DFT results

| crystal | symmetry | theory | shear modulus G [GPa] | elastic modulus [GPa] | Poisson ratio (ν) | density [g cm⁻³] | B [GPa] | universal anisotropic index | observed |
|---|---|---|---|---|---|---|---|---|---|
| monoclinic Ni3TeSe | P2_1/m | r2SCAN meta-GGA | 39.5 | 103 | 0.30 | 7.96 | 84.7 | 0.07 | - |
| rhombohedral Sc4Pt3Ag | R-3m | r2SCAN meta-GGA | 36.2 | 99.6 | 0.38 | 9.98 | 133 | 0.53 | - |
| tetragonal SrPtAuGa2 | P4/nmm | r2SCAN meta-GGA | 20.9 | 58.3 | 0.40 | 9.98 | 92.2 | 1.5 | - |
| tetragonal CaYRh | I4mm | r2SCAN+rVV10 | 21.0 | 55.0 | 0.31 | 5.00 | 47.6 | 0.45 | - |
| rhombohedral copper trifluoride | R-3c | r2SCAN meta-GGA | 47.1 | 107 | 0.14 | 4.52 | 44.1 | 2.5 | - |
| hP12-tungsten diboride | P6_3/mmc | r2SCAN meta-GGA | 239 | 581 | 0.21 | 12.5 | 335 | 0.02 | bulk modulus = 349 GPa (powder, ultrasonic); WB2 (hexagonal): density = 12.75 g/cm³ |
| tetragonal Sr2Pt4Si3Sb | P-4m2 | r2SCAN meta-GGA | 36.8 | 100 | 0.36 | 9.87 | 120 | 0.62 | - |
| orthorhombic Ba4GaIr2O10 | Cmc2_1 | r2SCAN meta-GGA | 42.6 | 112 | 0.32 | 7.67 | 104 | 0.26 | - |
| Sc3PdGaAl2Ge2 | Amm2 | r2SCAN meta-GGA | 63.9 | 160 | 0.25 | 5.40 | 107 | 0.39 | - |
| AgSn4 | P4/nbm | r2SCAN meta-GGA | 11.0 | 30.8 | 0.40 | 7.47 | 48.9 | 0.42 | - |
| orthorhombic CrPt5 | Cmmm | r2SCAN meta-GGA | 80.0 | 216 | 0.35 | 19 | 245 | 0.27 | - |
| orthorhombic TiFeGe | Pnma | r2SCAN meta-GGA | 78.5 | 199 | 0.27 | 6.83 | 142 | 1.3 | - |
| SrPt3O4 | Pm-3n | r2SCAN meta-GGA | 70.3 | 189 | 0.34 | 12.1 | 199 | 0.05 | - |
| hexagonal ZrIrSn | P-62c | r2SCAN meta-GGA | 77.3 | 201 | 0.30 | 11.6 | 167 | 0.10 | - |
| cubic Ba4Ir6O19 | I23 | r2SCAN meta-GGA | 48.3 | 128 | 0.32 | 7.94 | 121 | 0.44 | - |
| CsCl-type GdAl | Pm-3m | r2SCAN meta-GGA | 35.0 | 88.5 | 0.26 | 6.37 | 62.5 | 4.0 | density = 5.937 g/cm³ (cubic, X-ray density) |
| LaMn2PN | Cmcm | r2SCAN meta-GGA | 80.7 | 194 | 0.20 | 6.27 | 108 | 0.14 | - |
| monoclinic Ta10Nb | C2/m | r2SCAN meta-GGA | 62.9 | 171 | 0.36 | 15.9 | 200 | 0.06 | - |
| rhombohedral BaSeF6 | R-3m | r2SCAN meta-GGA | 24.0 | 62.9 | 0.31 | 4.61 | 55.5 | 0.65 | - |
| tetragonal Ti4TaCo5 | P4/mmm | r2SCAN meta-GGA | 87.4 | 224 | 0.28 | 8.16 | 170 | 0.02 | - |
| cubic MnPt6In | Fm-3m | r2SCAN meta-GGA | 73.1 | 197 | 0.35 | 17.8 | 220 | 0.39 | - |
| tetragonal Sr5BiP2 | I4/mcm | r2SCAN+rVV10 | 27.4 | 65.8 | 0.20 | 4.53 | 36.4 | 0.08 | - |
| CaNbAl11 | C2/m | r2SCAN meta-GGA | 54.0 | 134 | 0.24 | 3.10 | 86.6 | 0.16 | - |
| orthorhombic MnIr4Ga3 | Pmmm | r2SCAN meta-GGA | 96.8 | 256 | 0.32 | 15.5 | 240 | 0.19 | - |